Calculated properties

* HP3-SiS2: r2SCANh computed band gap 4.28 eV
* ScInN2 [P4/mmm, No. 123], (110) slab, film thickness 9.1 Å: HSE computed band gap 0.98 eV
* Sc2AlN3 [P-3m1, No. 164], (10-10) slab, film thickness 8.0 Å: GGA-PBEsol computed band gap 0.77 eV
* Sb2Se2Te [R3m, No. 160], 2D sheet, layer count 3: HSE06@PBE computed band gap 0.27 eV
* GeSi2N4 [P2_1/m, No. 11], (010) slab, film thickness 7.4 Å: PBE+D3(BJ) computed band gap 1.03 eV
* GaAlO3 [R-3, No. 148]: HSE06@PBE computed band gap 5.88 eV [experiment: GaAlO3 (alloy, R-3c): band gap 6.45 eV (film, XPS energy-loss onset)]
* WMoS4 [Pmmn, No. 59]: GLLB-SC computed band gap 1.25 eV [experiment: WMoS4 (alloy, P63/mmc): band gap 1.4 eV (photoluminescence at ambient conditions)]
* alpha-cristobalite-like CO2, (001) slab, film thickness 7.1 Å: BLYP computed band gap 5.46 eV